{"formula": "(110) Sc₂RuBi surface", "sg": "P4/mmm", "case": "film thickness 9.2 Å", "xc": "DFT (LDA)", "calculated band gap [eV]": 0.00}
{"formula": "(100) Hf₃Si₂ surface", "sg": "P4/mbm", "case": "film thickness 14.0 Å", "xc": "DFT-HSE06", "calculated band gap [eV]": 0.00}
{"formula": "Pt₂PdNi₃", "sg": "P3m1", "xc": "DFT-HSE06", "calculated band gap [eV]": 0.00}
{"formula": "(110) Mg₅Sn₂ surface", "sg": "Ibam", "case": "film thickness 13.1 Å", "xc": "DFT-HSE06", "calculated band gap [eV]": 0.00}
{"formula": "(101̄0) MgLa₃Zn₄ surface", "sg": "R3̄m", "case": "film thickness 4.4 Å", "xc": "DFT-HSE06", "calculated band gap [eV]": 0.00}
{"formula": "(110) Ni₃Te₂Se₄ surface", "sg": "C2/m", "case": "film thickness 7.2 Å", "xc": "DFT-PBEsol", "calculated band gap [eV]": 0.00}
{"formula": "CdGeAs₂", "sg": "P4̄m2", "xc": "DFT-HSE06", "calculated band gap [eV]": 0.00, "observed": "CdGeAs2 (I-42d): band gap 0.57 eV"}
{"formula": "(100) Fr₅AuBr₄ surface", "sg": "I4/mmm", "case": "film thickness 7.8 Å", "xc": "DFT-HSE06", "calculated band gap [eV]": 2.46}